LaGa$_{6}$ intermetallic (P4/nbm) was studied in PET-OMat-S (machine-learned potential), where its energy of formation equals -0.4 eV per atom. Within DFT (LDA), the gallium aluminum indium oxide Ga$_{2}$AlInO$_{6}$ (R3) (remark: doubtful: it includes the strain energy of another functional's geometry) is found to have an energy of formation of -2.4 eV per atom. Within SevenNet-0 (machine-learned potential), In$_{3}$AsSb$_{2}$ (P3m1) is found to have an energy of formation of -0.1 eV per atom. Within rev-vdW-DF2, the tungsten molybdenum telluride WMoTe$_{4}$ (Pmmn) is found to have an energy of formation of -0.2 eV per atom. Within DFT-PBE, Mg2SnSiP4 (I-4) is found to have an energy of formation of -0.4 eV per atom. Within SevenNet-l3i5 (machine-learned potential), Ge$_{2}$SSe (Pmc2$_{1}$) (remark: doubtful: it includes the strain energy of another functional's geometry) is found to have an energy of formation of -0.2 eV per atom. Within PW91, a sheet of Mo3Te5Se (remark: doubtful: it includes the strain energy of another functional's geometry) is found to have an energy of formation of -0.3 eV per atom. Within PET-OMAD-S (machine-learned potential), TaWGe$_{2}$Si$_{2}$ (C2/m) is found to have an energy of formation of -0.3 eV per atom. As measured, CuAl (C2/m) has a formation enthalpy of -9.8 kcal/mol (298 K). CuAl intermetallic (R$\bar{3}$m) was studied in DFT (LDA) (remark: doubtful: it includes the strain energy of another functional's geometry), where its energy of formation equals -0.1 eV per atom. Within PET-MAD-S 1.6 (machine-learned potential), GaAlB2N4 (P3m1) is found to have an energy of formation of -0.9 eV per atom. Within DFT-r2SCAN, Ge$_{2}$Sb$_{2}$Se$_{5}$ (P$\bar{3}$m1) (remark: doubtful: it includes the strain energy of another functional's geometry) is found to have an energy of formation of -0.2 eV per atom. Within DFT-r2SCAN, Al$_{2}$GaTe$_{2}$S$_{2}$ (Pm) (remark: doubtful: it includes the strain energy of another functional's geometry) is found to have an energy of formation of -0.6 eV per atom. Zn3CdO4 (P-43m) was studied in SevenNet-l3i5 (machine-learned potential), where its energy of formation equals -1.3 eV per atom. Within DFT-PBEsol, AgGaSSe (Cc) is found to have an energy of formation of -0.5 eV per atom. Within vdW-DF-cx, SiGe (Pmma) (remark: doubtful: it includes the strain energy of another functional's geometry) is found to have an energy of formation of 0.0 eV per atom. Within DFT-r2SCAN, CoNiGeSi3 (R3m) is found to have an energy of formation of -0.3 eV per atom. Within PBE+D3(BJ), the tungsten molybdenum telluride W$_{3}$MoTe$_{8}$ (Pm) is found to have an energy of formation of -0.1 eV per atom. Sn$_{2}$S$_{3}$Se (Cm) was studied in r2SCAN+rVV10, where its energy of formation equals -0.6 eV per atom. Hf3Sn3N8 (R-3m) was studied in DFT (LDA) (remark: doubtful: it includes the strain energy of another functional's geometry), where its energy of formation equals -1.0 eV per atom. Experimentally, ZrCl4 (P2/c) has a formation enthalpy of -981.8 kJ/mol, or -2.035 eV/atom. Within PBE+D3(BJ), zirconium chloride (ZrCl$_{4}$) (P2/c) is found to have an energy of formation of -1.9 eV per atom. Bi2Sb2Se3Te3 (Cm) was studied in PET-OMat-S (machine-learned potential) (remark: doubtful: it includes the strain energy of another functional's geometry), where its energy of formation equals -0.2 eV per atom. Within MACE-MPA-0 (machine-learned potential), the tantalum niobium nitride Ta$_{2}$NbN$_{3}$ (Imm2) is found to have an energy of formation of -1.0 eV per atom. Measurements on TiN (Fm-3m) find a formation enthalpy of -334 kJ/mol. rock-salt titanium(III) nitride (Fm$\bar{3}$m) was studied in DFT-PBEsol (remark: doubtful: it includes the strain energy of another functional's geometry), where its energy of formation equals -1.9 eV per atom. Within BLYP, GaAl intermetallic (Cmmm) (remark: doubtful: it includes the strain energy of another functional's geometry) is found to have an energy of formation of 0.1 eV per atom. the indium gallium aluminum arsenide In$_{2}$Ga$_{3}$AlAs$_{6}$ (C2) was studied in DFT-PBE, where its energy of formation equals -0.3 eV per atom. Measurements on SrSi (Cmcm) find a formation enthalpy of -103.4 kJ/mol, or -0.5358 eV/atom (powder, 298 K, Knudsen effusion mass spectrometry and weight loss). CrB-type SrSi (Cmcm) was studied in SevenNet-l3i5 (machine-learned potential), where its energy of formation equals -0.5 eV per atom. PtSeTe (P3m1) was studied in optB88-vdW (remark: doubtful: it includes the strain energy of another functional's geometry), where its energy of formation equals -0.3 eV per atom. Cd2SeTe (R3m) was studied in DFT-PBE, where its energy of formation equals -0.5 eV per atom. MgCdI4 (P21/m) was studied in revPBE+D3, where its energy of formation equals -1.1 eV per atom. Within optB88-vdW, Sn$_{4}$S$_{7}$Se (Pm) (remark: doubtful: it includes the strain energy of another functional's geometry) is found to have an energy of formation of -0.5 eV per atom. Within DFT-PBE, L12 Fe$_{3}$Ni (Pm$\bar{3}$m) (remark: doubtful: it includes the strain energy of another functional's geometry) is found to have an energy of formation of 0.1 eV per atom. Within PW91, Hf5CN4 (Immm) (remark: doubtful: it includes the strain energy of another functional's geometry) is found to have an energy of formation of -1.8 eV per atom.